[r2SCAN] tetragonal Pt3NiSr2Si4 (space group P-4m2): C33 = 169.3 GPa, C44 = 64.39 GPa, isotropic Poisson ratio (VRH) = 0.334, aggregate compressional wave velocity VP = 4.537 km s⁻¹, polycrystalline shear wave velocity = 2.264 km s⁻¹, elastic-constant Debye temperature TD = 289.2 K
[r²SCAN+D3(BJ)] monoclinic C4H6P10 (space group P2_1/c): volume per atom = 15 Å³/atom
[PBEsol] MgHg5S2Te4 (space group P3m1): volume per atom = 31 Å³/atom
[SCAN] RuAl2 (space group I4/mmm): calculated Eg = 0.0 eV [experiment: RuAl2 (Fddd): band gap = 0.3 eV (polycrystal, 95% dense, Arrhenius fit of resistivity above 500 K)]
[r2SCAN] tetragonal CoAg2SiTe4 (space group I-4) (remark: not the ground state): maximum local spin moment = 2.282 Bohr magnetons
[rVV10] orthorhombic C13H9NSe (space group P2_12_12_1), P = 2 GPa: volume per atom = 9 Å³/atom [experiment: C13H9NSe (P212121) at ambient pressure: volume = 10.91 Å³/atom (163 K, diffraction)]
[r2SCAN] HfMoCN (space group P3m1) (remark: doubtful): ΔEf = -0.6 eV per atom
[TASK] tetragonal VNO5 (space group P4/nmm): optical absorption threshold at 10 per micron = 2.517 eV, R(589 nm) = 19.17 %, real refractive index (589 nm) = 2.555, Im(ñ) at 589 nm = 0.077, real refractive index (193 nm) = 2.265, Im(ñ) at 193 nm = 1.088
[MACE-MPA-0 (machine-learned potential)] BaCu2P2 (space group P4/nmm), -1.5% biaxial strain in the (001) plane: volume per atom = 18 Å³/atom
[HSE06+D3(BJ)] triclinic C6H10N22O4 (space group P-1), P = 3 GPa: volume per atom = 9 Å³/atom [experiment: C6H10N22O4 (P-1) at ambient pressure: volume = 10.11 Å³/atom (173 K, diffraction)]
[PET-OMat-S (machine-learned potential)] trigonal PtMn3Fe2 (space group P-3m1), biaxially strained by -1.2% in the (0001) plane: volume per atom = 12 Å³/atom
[TM] WCr2PtP (space group P4/mmm): net spin moment = 0.0 μ_B/atom
[HSE06] monoclinic TiWCa2O6 (space group C2/m): ΔEf = -2.8 eV per atom
[SevenNet-l3i5 (machine-learned potential)] Cd7BeS7Se (space group R3m): ΔEf = -0.6 eV per atom
[PET-OMat-S (machine-learned potential)] orthorhombic BiLa2Te (space group Cmme), biaxially strained by +1.5% in the (001) plane: volume per atom = 36 Å³/atom
[PBEsol] monoclinic Au6Ge5 (space group C2/m): mean density of states in a window of roughly ±0.4 eV centred on EF = 0.346 states/eV per atom
[SevenNet-l3i5 (machine-learned potential)] orthorhombic Al4CuMn3 (space group Pmmm): ΔEf = -0.3 eV per atom
[MS0] trigonal K2CaSe2 (space group P-3m1), biaxially strained by +1.6% in the (10-10) plane: volume per atom = 33 Å³/atom
[PBEsol] hexagonal PbPd2 (space group P6_3/mmc), (0001) biaxial strain, ε∥ = +2%, ε⊥ = 0 (remark: doubtful: the average over energy may be far from the value at the Fermi level itself, and can even change the other way): mean density of states in a window of roughly ±0.2 eV centred on EF = 0.516 states/eV per atom
[r2SCAN] CaMgOS (space group P63mc): calculated lowest direct band-gap energy E_dir = 4.190 eV
[PBEsol] hexagonal V4C2AsSe (space group P-6m2): ΔEf = -0.6 eV per atom
[HSE06] orthorhombic InGa4As2Sb3 (space group Imm2): calculated Eg = 0.5 eV
[r2SCAN] orthorhombic GaNb3N (space group Cmcm): maximum first-shell bond length around niobium = 2.209 angstrom
[r²SCAN+D3(BJ)] trigonal ZrTi4Se10 (space group P-3m1), +1.5% shear deformation between [1-100] and [11-20]: calculated Eg = 0.0 eV